First-principles data

Compound, Space group, Case, Method, Remark, Result, experimental value
tetragonal ordered Sn0.25Ge0.75, "P-4m2, tetragonal", -, mBEEF, -, atomic volume 26.1 Å³ per atom, -
ZrTiO4, Pmmm, "+2.4% uniaxial strain along [010], other dimensions held", rSCAN, -, calculated minimum direct band gap 2.181 eV, "unstrained ZrTiO4 (alloy, Pbcn): band gap = 3.65 eV (diffuse reflectance at room temperature)"
hexagonal GaRhZr, "P-6m2, hexagonal", -, PBEsol, without LO-TO splitting, ω_max(Γ) 242 cm-1, -
AlLiF6, Fm-3m, -, PBEsol, "doubtful: a missing or small moment may come from starting with too little spin, or none", formation energy -2.31 eV per atom, -
tetragonal Ru3Ti2Y, "P4/mmm, tetragonal", -, MS-B86bl, doubtful: it includes the strain energy of another functional's geometry, formation energy -0.58 eV per atom, -
cubic Zn6CuMn, "Fm-3m, cubic", -, MS-B86bl, not the ground state, net spin moment 0.35 μB per atom, -
hexagonal SnIn4C2Se, "P-6m2, hexagonal", -, LDA, -, atomic volume 18.5 Å³ per atom, -
Nb5S2, I4/mmm, -, HISS, -, mean density of states in a window of roughly ±0.2 eV centred on E_F 0.513 states/eV per atom, -
trigonal ScLuH2ClI3, "P3m1, trigonal", -, rVV10, doubtful: two programs disagree under rVV10, orientationally averaged effective hole mass (harmonic average) 1.727 m₀, -
hexagonal NiCaSi2, "P63/mmc, hexagonal", "ε_[0001] = -1%, uniaxial", HSE06, -, calculated electronic band gap 0.00 eV, -
tetragonal ordered CdS0.4Se0.6, "I4/mmm, tetragonal", "ε_[001] = -3.6%, uniaxial", PBEsol, -, mean density of states in a window of roughly ±0.2 eV centred on E_F 0.251 states/eV per atom; E(ε) − E(0) 11.03 meV per atom; uniaxial tensile stress (negative in compression) -4.679 GPa, -
monoclinic LuY2Mg3N3O3, "C2/m, monoclinic", -, PBEsol, -, formation energy -2.18 eV per atom, -
rhombohedral BiScO2, "R-3m, rhombohedral", -, r2SCAN, -, formation energy -2.57 eV per atom, -
MgCrFe2B4, Pmmm, -, SevenNet-0 (machine-learned potential), -, bulk modulus B 329 GPa, -
trigonal ordered Rb0.5K0.5PbP, "P3m1, trigonal", -, PET-MAD-S 1.6 (machine-learned potential), -, lowest zone-center optical phonon frequency (negative if imaginary) 35.56 cm-1, -
hexagonal ReTaGe, "P-62m, hexagonal", -, PET-OMat-S (machine-learned potential), -, C44 116.2 GPa; polycrystalline Poisson's ratio ν (Hill average) 0.350; polycrystalline longitudinal sound velocity 4.606 km s⁻¹; polycrystalline shear wave velocity 2.212 km s⁻¹; Θ_D (elastic) 295.4 K, -